DFT results

When a Pt dopant on an Al site (site 2 of 2) in Al2CaO4 (P2_1/m, #11) (6.25% Pt-doped) is calculated with CAM-B3LYP (remark: doubtful), the calculated widest gap near the Fermi level is 6.013 eV.
We ran r2SCAN+SOC on a neutral Pd-on-Si antisite in Pd8Si2P (P-1) (33-atom cell) and found that its density of states within about 0.4 eV of the Fermi level is 0.408 states/eV per atom.
We ran HSE12s on the (101) scheelite-type VLuO4 surface (I4_1/a, #88) (d_slab = 13.5 Å) and found that its calculated smallest direct gap is 4.849 eV. When bulk VLuO4 (I41/amd) is measured, the band gap is 3.79 eV (normal-incidence reflectance maximum).
When AuCoHf2 (P2_1/m, #11) is calculated with PBEsol, the volume is 17.4 Å³/atom.
When a Sc dopant on an Y site in Pd9Y2La (P4/mmm, #123) (1 out of 4) is calculated with HSE06, the substitution energy is 0.22 eV.
When the (001) AlCoTi surface (Cmcm, #63) (d_slab = 4.0 Å) is calculated with HSE12s, the work function is 4.09 eV.
We ran DD-RSH-CAM on a Ga dopant on a Cd site in CdCs2I4 (P2_1/m, #11) (1 out of 4) and found that its calculated gap between filled and empty levels is 2.284 eV, its net spin moment of the cell is 1 μB and its largest spin moment on one atom is 0.318 μB.
When the (001) CsTeSe3 surface (P2_1/c, #14) (d_slab = 6.5 Å) is calculated with HISS, the ionization potential is 4.37 eV.
When a Pt dopant on a Pd site (11-fold site) in AuPd5As (P4/mmm, #123) (1 out of 20) is calculated with vdW-DF-C09 (remark: doubtful: it includes the strain energy of another functional's geometry), the substitution energy is 0.25 eV.
We ran SG4 on a neutral Nb vacancy in InNb2 (I4/mmm, #139) (Nb-rich environment, 27 atoms per supercell) (remark: doubtful: it includes the strain energy of another functional's geometry) and found that its formation energy is 2.50 eV.
We ran HSE06+D3(BJ) on a neutral Pt interstitial in Pt5PdSe12 (C2/m) (36-atom cell) and found that its density of states within about 0.4 eV of the Fermi level is 0.225 states/eV per atom.
When a neutral Br vacancy (site 1 of 4) in PBr5 (Pbcm, #57) (48 atoms/cell) is calculated with PBEsol, the calculated widest gap near the Fermi level is 1.388 eV and the calculated gap between filled and empty levels is 0.331 eV.
We ran r2SCAN on a (11-20) film of BaAuSn (about 12 Å thick, with Pb for the outermost Sn) and found that its work function is 3.52 eV.
When Cd substituting for Ag in La5Ag (P4/mmm) (1 in 4) is calculated with r2SCAN, the substitution energy is -0.18 eV.
We ran SCAN+rVV10 on the (100) Al2GaAuLa surface (Imm2, #44) (d_slab = 6.5 Å) (remark: doubtful: it includes the strain energy of another functional's geometry) and found that its surface energy is 1.45 J/m2.
When Sm2CN2O2 (P-3m1, #164) is calculated with HSE12s (remark: doubtful), the calculated band gap is 4.79 eV.
When InScTe3 (Cc, #9) is calculated with r2SCAN+rVV10, the lattice constant a is 4.281 Å, the lattice constant b is 21.83 Å and the lattice constant c is 7.066 Å.
We ran PBEsol on a (100) slab of CaRbCsCl4 (approximately 8 Å thick, with Sr on the outermost Ca sites) and found that its ionization potential is 6.08 eV.
When an In dopant on an Ag site in AgCoMo6 (Pm-3, #200) (1 out of 4) is calculated with r2SCAN (remark: doubtful), the substitution energy is -0.91 eV.
We ran mBEEF on a neutral O vacancy (site 2 of 2) in BiAlMg2O6 (R3, #146) (40 atoms per supercell, pure elements as reference) (remark: doubtful: it includes the strain energy of another functional's geometry) and found that its formation energy is 2.07 eV.
When the (10-10) Fe3VTa2 surface (P6_3/mmc, #194) (d_slab = 8.4 Å) is calculated with r2SCAN (remark: doubtful: it includes the strain energy of another functional's geometry), the surface energy is 3.01 J/m2.
When La substituting for Sr in SrCaBi6 (P4/mmm) (1 in 4) is calculated with HSE12s (remark: doubtful), the density of states within about 0.4 eV of the Fermi level is 0.497 states/eV per atom.
We ran PBEsol on the (101) In5Hf4Mg surface (P4/mmm, #123) (d_slab = 6.1 Å) and found that its work function is 3.81 eV.
We ran r2SCAN on ZrSrSe3 (Pnma, #62) and found that its volume is 26.3 Å³/atom.
When Ni substituting for Rh in RhPt2 (I4/mmm) (1 in 9) is calculated with r2SCAN, the density of states within about 0.4 eV of the Fermi level is 1.280 states/eV per atom, the spin polarisation near the Fermi level is -3.54 % and the largest spin moment on one atom is 1.132 μB.
We ran HSE06 on Mg6YLa (P4/mmm, #123) and found that its elastic Debye temperature is 333.6 K.
We ran PBEsol on the (100) surface of BaPdO3 (C2/m) (14.6 Å film) and found that its ionization potential is 3.85 eV.
We ran LDA on a 2D form of GaInTe2 (P3m1, #156) (2-layer) (remark: doubtful) and found that its electron affinity is 4.40 eV.
When a neutral Co vacancy (site 3 of 4) in NiCo8Zr3 (Cm, #8) (36 atoms/cell) is calculated with BEEF-vdW, the density of states within about 0.4 eV of the Fermi level is 1.300 states/eV per atom, the spin polarisation near the Fermi level is -49.32 %, the net spin moment of the cell is 21.51 μB and the largest spin moment on one atom is 1.350 μB.
We ran HSE06+BSE on the (010) surface of AgGaS2 (Pna21) (4.0 Å film) and found that its binding energy of the lowest direct exciton is 1.370 eV and its energy of the lowest bright exciton is 2.191 eV.
When WMoIrAg (Pmma) is calculated with r2SCAN, the lattice constant a is 4.482 Å, the lattice constant b is 2.761 Å, the lattice constant c is 9.919 Å, the density is 15.69 g/cm³, the mean distance to the nearest neighbour is 2.748 Å and the shortest distance between two atoms is 2.723 Å.
When a Ga dopant on an Al site (next to 6 Al, 3 Cu and 3 W) in Al8Cu2MoW (P312, #149) (1 out of 24) is calculated with PBEsol, the substitution energy is 0.17 eV.